First-principles data

cubic mercury(II) telluride in No. 216 / PBEsol / volume per atom 34.6 A^3/atom; vs lab value: volume 33.85 Å³/atom (diffraction)
Nb2AlC MAX phase in P63/mmc, +1.2% uniaxial strain along [0001] / PET-OMAD-S (machine-learned potential) / volume per atom 14.4 A^3/atom
CaCuO2 in P4/mmm, +2% biaxial strain in the (100) plane / PET-OMat-S (machine-learned potential) / volume per atom 12.3 A^3/atom
ScInAlN3 in No. 156 / PBE / volume per atom 11.1 A^3/atom
Ag3Ir in No. 187 / RPBE / volume per atom 17.3 A^3/atom
Ag in Fm-3m, +1.5% biaxial strain in the (001) plane / PBEsol / volume per atom 16.8 A^3/atom; vs lab value: unstrained Ag (Fm-3m): volume 16.87 Å³/atom (diffraction)
ordered CuI0.25Br0.75 in No. 215 / PBEsol / volume per atom 22.9 A^3/atom
sodium indate in No. 166 / LAK / volume per atom 15.6 A^3/atom
cubic potassium tantalum oxide, uniaxial strain ε = -4.5% along [001] / rVV10 / volume per atom 12.6 A^3/atom; vs lab value: unstrained KTaO3 (Pm-3m): volume 12.69 Å³/atom (298 K, diffraction)
beta-BaCu2S2, +3% (001) biaxial strain / PBEsol / volume per atom 18.9 A^3/atom; vs lab value: unstrained BaCu2S2 (Pnma): volume 19.67 Å³/atom (diffraction)
ordered Si0.5Ge0.5 in No. 187, +1.2% (0001) biaxial strain / r2SCAN / volume per atom 21.8 A^3/atom
diplatinum silicide in No. 139 / CHGNet 0.3.0 (machine-learned potential) (remark: doubtful) / volume per atom 15.7 A^3/atom; vs lab value: volume 15.49 Å³/atom (diffraction)
GaBP2 in No. 156, at p = 6 GPa / WC / volume per atom 14.9 A^3/atom
wurtzite cadmium(II) sulfide in No. 186, at p = 6 GPa / PBE / volume per atom 24.2 A^3/atom; vs lab value: CdS (P63mc) at ambient pressure: volume 25.12 Å³/atom (diffraction)
LaAl4 in No. 139 / PBEsol / volume per atom 20.8 A^3/atom
Ba2CuO2Cl in No. 166, uniaxial strain ε = +1.5% along [0001] / PBEsol / volume per atom 24.4 A^3/atom; vs lab value: unstrained Ba2CuO2Cl (R-3m): volume 24.99 Å³/atom (diffraction)